Calculated properties

r²SCAN predicts that C2 Ge1 Ta1 in P3m1, No. 156 (P3m1 order with 25% unlike pairs) has an E_f of 0.17 eV atom⁻¹. PBE+U predicts that Co2 O5 Rb6 in P4_2/mnm, No. 136 has an E_f of -1.37 eV atom⁻¹. PBE gives cubic perovskite lead metastannate in Pm-3m, No. 221 (remark: without LO-TO splitting) a top zone-centre optical mode of 636 cm-1. CHGNet 0.3.0 (machine-learned potential) predicts that gallium(III) arsenide in R-3m, No. 166 has a VRH shear modulus G of 7.33 GPa, a Young's modulus (Voigt–Reuss–Hill average) of 20.92 GPa, a C11 of 77.44 GPa, a C12 of 45.43 GPa, a C13 of 34.38 GPa and a C33 of 55.51 GPa. When GaAs (F-43m) is measured, the Young's modulus is 119 GPa (single crystal). When GaAs (phase not stated) is measured, the shear modulus is 46.6 GPa (isotropic average). PET-MAD-S 1.6+D3(BJ) (machine-learned potential) predicts that Cl3 In4 N3 in Cm, No. 8 (+0.5% biaxial strain in the (001) plane) has an energy difference ΔE with respect to the unstrained lattice of 0.296 meV atom⁻¹ and an average of the two in-plane principal stresses (tension taken as positive) of 0.469 GPa. HSE06@PBE predicts that ordered BeSe0.75S0.25 in P-43m, No. 215 (-3% biaxial strain in the (111) plane, other dimensions held) has a calculated min. direct gap of 3.201 eV. GFN1-xTB (tight binding) predicts that zinc-blende boron monophosphide in F-43m, No. 216 (-3% biaxial strain in the (001) plane) (remark: without LO-TO splitting) has a top zone-centre optical mode of 820 cm-1. Measurements on unstrained BP (zinc blende, F-43m) find a highest zone-centre phonon of 794 cm⁻¹ (300 K, Raman scattering). PBEsol predicts that PtAs2 in Pa-3 has a polycrystalline Poisson's ratio ν (Hill average) of 0.254, a longitudinal acoustic velocity (polycrystalline average) of 5.112 km s⁻¹, a shear sound speed (polycrystalline) of 2.936 km s⁻¹ and an elastic Debye temperature θD of 371.5 K. Measurements on it find a Debye temperature of 325 K (approximate). vdW-DF gives Li2FeO3 in C2/m (+2% biaxial strain in the (001) plane) a magnetic moment of 0.33 Bohr magnetons per atom. rev-vdW-DF2 predicts that lead(II) selenide in I4/mmm, No. 139 has a volume per atom of 29.4 A^3/atom. When PbSe (Fm-3m) is measured, the volume is 28.71 Å³/atom (diffraction). PET-MAD-S 1.6+D3(BJ) (machine-learned potential) predicts that Bi2 Sb1 Sc1 Te6 in R3m, No. 160 (+2.4% biaxial strain in the (0001) plane, other dimensions held) has an energy difference ΔE with respect to the unstrained lattice of 9.102 meV atom⁻¹ and an average of the two in-plane principal stresses (tension taken as positive) of 1.754 GPa. MACE-MPA-0 (machine-learned potential) gives molybdenum monoarsenide in P6_3/mmc, No. 194 a volume per atom of 16.0 A^3/atom. PBE predicts that ordered Ga0.75Al0.25N in Pm, No. 6 (-0.75% biaxial strain in the (001) plane) has a calculated band gap of 2.27 eV. In experiments on Ga0.75Al0.25N (alloy, P63mc), the band gap is 3.95 eV (film, 106 nm, 300 K, spectroscopic ellipsometry). PBEsol predicts that Co2 Ni2 Pt3 Ru1 in P4mm, No. 99 has a calculated band gap of 0.00 eV. PBE predicts that cubic silver tantalate has a me* of 0.33 m₀. PBEsol predicts that TaNi3 in Pmmn (-2.4% uniaxial strain along [001]) has a unit-cell parameter a of 4.225 Å, a lattice parameter b of 5.087 Å, a unit cell dimension c of 4.385 Å, a volumetric mass density of 12.58 g/cm³, an average nearest-neighbor distance of 2.471 Å and a distance from nickel to the closest atom in its first coordination shell of 2.458 Å. As measured, TaNi3 (Pmmn) has a = 4.25, b = 5.114, c = 4.542 Å (diffraction, on the paper's own axes). MACE-MPA-0+D3(BJ) (machine-learned potential) predicts that gamma-trilithium phosphate has a volume per atom of 9.9 A^3/atom. Measurements on Li3PO4 (Pnma) find a volume of 9.83 Å³/atom (diffraction). PBEsol gives AgGaO2 in R-3m (on the lattice of AgInO2) a bulk elastic modulus of 53 GPa. In the lab, AgGaO2 (3-layer polytype, R-3m) shows a bulk modulus of 169 GPa (powder, synchrotron XRD to 9.7 GPa). PET-OMat-S (machine-learned potential) predicts that Ta2O5 in Pbam has a volume per atom of 18.1 A^3/atom. When Ta2O5 (Pmmm) is measured, the volume is 12.73 Å³/atom (diffraction). PBE predicts that Co1 Ir2 Ni1 Si4 in Pm, No. 6 (at 12 GPa) has a D(E) averaged from about 0.2 eV below to about 0.2 eV above EF of 0.406 states/eV per atom. PBEsol gives ordered In0.25Ga0.75N in Amm2, No. 38 a volume per atom of 12.4 A^3/atom. CHGNet 0.3.0 (machine-learned potential) gives O12 Pb2 Sn1 Sr2 Ti2 Zr1 in I4mm, No. 107 (-3% biaxial strain in the (110) plane, other dimensions held) an energy difference ΔE with respect to the unstrained lattice of 24.70 meV atom⁻¹ and an average of the two in-plane principal stresses (tension taken as positive) of -10.72 GPa. LDA gives Ag1 Au1 Sn8 in C222, No. 21 (remark: doubtful: it includes the strain energy of another functional's geometry) an E_f of -0.06 eV atom⁻¹. MACE-MPA-0 (machine-learned potential) predicts that manganese metal in I4/mmm, No. 139 (remark: doubtful) has a volume per atom of 11.3 A^3/atom. Measurements on Mn (I-43m) find a volume of 12.21 Å³/atom (298 K, diffraction). PBE predicts that a sheet of Mo2S3Se (+0.75% uniaxial strain along a shortest lattice vector) (remark: doubtful) has a mh* (harmonic average over directions) of 3.146 m₀. r²SCAN gives ordered Mg0.5Zn0.5GeO3 in Cm, No. 8 an E_f of -1.89 eV atom⁻¹. GW (G₀W₀@PBE) predicts that Li1 S2 Sc1 in P-6m2, No. 187 has a calculated min. direct gap of 2.534 eV. PBEsol gives PtNi2 in Immm a magnetic moment of 0.56 Bohr magnetons per atom. r2SCAN+rVV10 gives Fe2 Th1 in Fd-3m, No. 227 (at 6 GPa) a magnetic moment of 1.18 Bohr magnetons per atom. r²SCAN predicts that spinel Y2CdS4 (+1% biaxial strain in the (001) plane, other dimensions held) has a me* of 0.26 m₀. PBE gives S5 Se1 Zn6 in P3m1, No. 156 an E_f of -0.79 eV atom⁻¹. r²SCAN gives O8 Sc2 Ta1 V1 in I-4, No. 82 (-2% biaxial strain in the (001) plane) a unit-cell parameter a of 4.837 Å, a unit cell dimension c of 10.70 Å, a volumetric mass density of 5.968 g/cm³, an average nearest-neighbor distance of 1.853 Å, a distance from oxygen to the closest atom in its first coordination shell of 1.721 Å and a d_max from O to its first coordination shell of 2.225 Å.